Simulation summary

formula, symmetry, system, experiment, theory, remark, result
BaLa2Co, P-3m1, "(11-20) slab, film thickness 8.1 Å", -, DFT-HSE06, -, vacuum work function 2.6 eV
ordered Sn0.5Ge0.5, C2/m, -, -, SG4, doubtful: it includes the strain energy of another functional's geometry, ΔHf 0.0 eV per atom
Rh2Al2Si, P-3m1, -, -, PBEsol+DMFT, -, largest persistent d-electron local moment in the paramagnet 0.018 μB; largest unscreened (instantaneous) d-shell local moment 1.124 μB; quasiparticle mass enhancement 1.044
Sr2OI2, Ibam, "tellurium at the iodine position (Te(I)), 1 of 12 replaced", -, DFT-HSE06, -, unit cell dimension a 7.641 Å; lattice constant b 13.02 Å; c 6.494 Å; average bond length at the dopant site (10 nearest neighbors) 3.725 Å; volumetric strain based on volume per atom -0.140 %
CaSn2O3, Pnma, -, -, HSE06+D3, -, computed minimum direct band gap 2.304 eV
monoclinic Ag2CO3, -, "bismuth at the silver position (Bi(Ag)), 1 of 12 replaced", "Ag2CO3 (P21/m): optical gap = 2.36 eV (from a Tauc plot for an indirect gap, at an unstated temperature, by diffuse reflectance, on a powder)", rVV10, -, computed largest eigenvalue gap in the neighborhood of the Fermi level 0.609 eV; computed electronic gap between occupied and empty levels 0.609 eV
Y6In3O2, I4/mmm, "(101) surface, 4.6 Å film", -, MS1, -, density of states N(E) averaged over approximately EF ± 0.2 eV 0.541 states/eV per atom
HfZr2Fe6Al3, Immm, -, -, OFR2, -, density of states N(E) averaged over approximately EF ± 0.4 eV 0.980 states/eV per atom; electron spin polarization in an energy window around EF -56.24 %; maximum atom-resolved spin moment 0.530 μB
VMo3N4, P-6m2, "neutral hydrogen interstitial (H(i)), cell size N_atoms = 32", -, PBEsol+DMFT, -, largest persistent d-electron local moment in the paramagnet 0.085 μB; largest unscreened (instantaneous) d-shell local moment 1.665 μB
Ca6PdAu5, Cmmm, "(010) surface, 15.1 Å film", -, HISS, doubtful: it includes the strain energy of another functional's geometry, surface formation energy 0.6 J m⁻²
ordered Ta0.5Nb1.5O5, P1, "neutral oxygen monovacancy (V(O)) (site 9 of 10), 28-atom supercell, referenced to the pure elements", -, DFT-HSE06, -, formation energy 5.6 eV
Cu3NiAl4, P4/mmm, -, -, r2SCAN+rVV10, -, density of states N(E) averaged over approximately EF ± 0.4 eV 0.213 states/eV per atom
Sr2BiF2, I4/mmm, "(101) surface, 3.9 Å film", -, SOGGA, -, density of states N(E) averaged over approximately EF ± 0.2 eV 0.406 states/eV per atom
In3Se2, Fdd2, "neutral Se-on-In antisite (5-fold site), 30-atom cell", -, DFT-PBEsol, -, density of states N(E) averaged over approximately EF ± 0.4 eV 0.262 states/eV per atom
PtPbBi6I12, R-3, "chlorine at the iodine position (Cl(I)) (2-fold site), 1 of 24 replaced", -, r2SCAN+D3(BJ), -, computed largest eigenvalue gap in the neighborhood of the Fermi level 1.431 eV; computed electronic gap between occupied and empty levels 1.431 eV
ordered Ba2Sn0.75Ge0.25P2, P1, -, -, PET-MAD-S 1.6 (machine-learned potential), -, arithmetic mean of the Voigt and Reuss shear moduli 20.12 GPa; VRH-averaged elastic modulus E 51.04 GPa; highest zone-center phonon frequency of the computed cell 344.1 cm^-1; ΔE_mix vs. P21/c Ba2GeP2 and P21/c Ba2SnP2 5.008 meV per atom; VRH Poisson's ratio 0.268; longitudinal wave velocity of the polycrystalline aggregate 3.683 km s⁻¹
Sc2CF2, -, "neutral fluorine monovacancy (V(F)) in a sheet, 35-atom supercell, referenced to the pure elements", -, DFT-PBEsol, -, formation energy 6.1 eV
Hf5MnRh4, P4/mmm, "(110) slab, film thickness 6.8 Å", -, DFT-r2SCAN, doubtful, vacuum work function 4.0 eV
Ba3Sr2In4, P-3m1, "(10-11) surface, 9.2 Å film", -, WC, doubtful: it includes the strain energy of another functional's geometry, surface formation energy 0.7 J m⁻²
MAX-phase Zr2InN, -, "tin at the indium position (Sn(In)), 1 of 8 replaced", -, DFT (LDA), -, density of states N(E) averaged over approximately EF ± 0.4 eV 0.406 states/eV per atom
Zr3RhN, Cmcm, "(110) slab, film thickness 9.4 Å", -, r2SCAN+SOC, -, vacuum work function 3.3 eV
Ce2Pd4CuGa3, P-4m2, -, -, DFT-PBEsol, -, mean atomic volume 18 Å³ per atom
NiCr2O4, I4_1/amd, "aluminum at the nickel position (Al(Ni)), 1 of 4 replaced", -, DFT-r2SCAN, doubtful: it includes the strain energy of another functional's geometry, ΔE_sub -6.4 eV
La4ZnAl2, R-3m, "(10-11) slab, film thickness 8.9 Å", -, DFT-r2SCAN, -, surface formation energy 0.9 J m⁻²
Ba3Mg2Zn, P4/mmm, -, -, DFT-HSE06, -, computed band gap Eg 0.0 eV
MnCu2Ga, P4/mmm, "neutral manganese-on-copper antisite (Mn(Cu)), cell size N_atoms = 32", -, DFT-r2SCAN, -, mean radial shift ⟨Δr⟩ of the defect's first neighbours (negative if inward) 0.023 Å; largest atomic shift in the host crystal 0.062 Å
akimotoite (MgSiO3), R-3, "hafnium at the magnesium position (Hf(Mg)), 1 of 14 replaced", -, MACE-MPA-0 (machine-learned potential), -, ΔE_sub 1.7 eV
galena (PbS), Fm-3m, "Mg substituting for Pb, 6.25% Mg", "undoped PbS (NaCl type, Fm-3m): band gap = 0.42 eV (300 K, direct)", TASK, -, computed largest eigenvalue gap in the neighborhood of the Fermi level 1.385 eV; computed electronic gap between occupied and empty levels 1.385 eV
Ga2AlB2P5, Cm, "(010) surface, 3.5 Å film", -, r2SCAN+D4, -, ionization potential 5.8 eV
Sc5Co4Cu, P4/mmm, "(110) slab, film thickness 4.3 Å", -, optB88-vdW, -, vacuum work function 2.7 eV
NiCu2Zn3, P-3m1, -, -, DFT-r2SCAN, -, unit cell dimension a 4.102 Å; c 10.00 Å
Au4Cu2Zn3, -, "slab model of the (001) surface, around 12 Å in thickness, indices relative to the ordered structure's axes, outermost Au exchanged for Ag", -, BEEF-vdW, -, vacuum work function 4.4 eV